First-principles data

tetragonal Ba5CaGa2O2 (space group I4/mmm, No. 139) by vdW-DF3-opt1 → cell volume per atom 29.1 Å³/atom
orthorhombic Ti5Ga (space group Cmmm, No. 65) by SevenNet-0 (machine-learned potential) (remark: doubtful: it relaxed to a cell whose proportions differ from the given one's by over 8%) → cell volume per atom 16.7 Å³/atom
rhombohedral In3AlAs4 (space group R3m, No. 160), +2.4% [11-20] uniaxial strain by DFT-r2SCAN → cell volume per atom 27.3 Å³/atom
rhombohedral Ti2Cu2C (space group R-3m, No. 166) by MACE-MPA-0 (machine-learned potential) → cell volume per atom 13.2 Å³/atom
orthorhombic SrCaCuGa (space group Amm2, No. 38) by DFT-PBEsol → cell volume per atom 26.7 Å³/atom
rhombohedral ZnO (space group R3m, No. 160) by Tersoff (force field) → cell volume per atom 11.8 Å³/atom; vs measured: ZnO (P63mc): volume 11.80 Å³/atom (diffraction)
monoclinic Cu3TaSeS2Te (space group Cm, No. 8) by TM → cell volume per atom 21.5 Å³/atom
NbV2Ga3 (space group C2/m) by PET-OMAD-S (machine-learned potential) → cell volume per atom 14.4 Å³/atom